Computed values

Task: estimate the DFT (r2SCAN) result for Ca2ScBiO6 in R-3 (remark: without LO-TO splitting).
Answer: top zone-centre optical mode 694 cm-1

Q: What does DFT (PBEsol) give for Ca2BeN2 in I4/mmm (on the lattice of Sr2BeN2) (remark: without LO-TO splitting)?
A: The top zone-centre optical mode is 1080 cm-1.

Q: What does DFT (r2SCAN) give for rutile-type ZrO2 in P42/mnm (remark: without LO-TO splitting)?
A: The top zone-centre optical mode is 778 cm-1.
Experiment gives ZrO2 (monoclinic, P21/c) a highest zone-centre phonon of 753 cm⁻¹ (powder, Raman spectroscopy).

Q: What does DFT (PBEsol) give for Sr3ZnN2O in P4/mmm (remark: without LO-TO splitting)?
A: The top zone-centre optical mode is 671 cm-1.

Q: What does DFT (PBEsol) give for hexagonal WN in P-6m2 ((10-10) biaxial strain, ε = -1%) (remark: without LO-TO splitting)?
A: The top zone-centre optical mode is 503 cm-1.

Task: estimate the hybrid DFT (HSE06) result for Zr3NiCu2Al3 in P-62m (remark: without LO-TO splitting).
Answer: top zone-centre optical mode 350 cm-1

Task: estimate the DFT (PBEsol) result for InGa2SbAs2 in Imm2 (remark: without LO-TO splitting).
Answer: top zone-centre optical mode 240 cm-1

Task: estimate the hybrid DFT (HSE06) result for CsAgO2 in C2/c (remark: without LO-TO splitting).
Answer: top zone-centre optical mode 611 cm-1

Q: What does DFT (r2SCAN) give for CdMg3ZnS2Te3 in Cm (under biaxial strain of -2.4% in the (001) plane, other dimensions fixed) (remark: without LO-TO splitting)?
A: The top zone-centre optical mode is 370 cm-1.

Task: estimate the SevenNet-0 (machine-learned potential) result for Hf3C2P in P-3m1 (remark: without LO-TO splitting).
Answer: top zone-centre optical mode 551 cm-1

Task: estimate the MACE-MPA-0 (machine-learned potential) result for Zr2CuAs4 in P-4m2 (+1.5% biaxial strain in the (001) plane) (remark: without LO-TO splitting).
Answer: top zone-centre optical mode 214 cm-1

Q: What does DFT (r2SCAN) give for MgHg4Se5 in R3m (on the lattice of MgCd4Se5) (remark: without LO-TO splitting)?
A: The top zone-centre optical mode is 293 cm-1.

Q: What does hybrid DFT (HSE06) give for B2AsN in P-4m2 (+1.5% biaxial strain in the (001) plane) (remark: without LO-TO splitting)?
A: The top zone-centre optical mode is 873 cm-1.

Task: estimate the DFT (r2SCAN) result for Ga2AlInAs3Sb in Cm ((100) biaxial strain, ε = -1%) (remark: without LO-TO splitting).
Answer: top zone-centre optical mode 365 cm-1

Task: estimate the DFT (r2SCAN) result for Sr2CuZn in R3m (+3.6% strain along [11-20], no Poisson relaxation) (remark: without LO-TO splitting).
Answer: top zone-centre optical mode 156 cm-1

Q: What does r²SCAN+D3(BJ)-ATM give for wurtzite BeO ([1-100], [11-20] shear strain component = +4.5%) (remark: without LO-TO splitting)?
A: The top zone-centre optical mode is 902 cm-1.
Experimentally, unstrained BeO (bromellite, P63mc) has a highest zone-centre phonon of 1097 cm⁻¹ (Raman).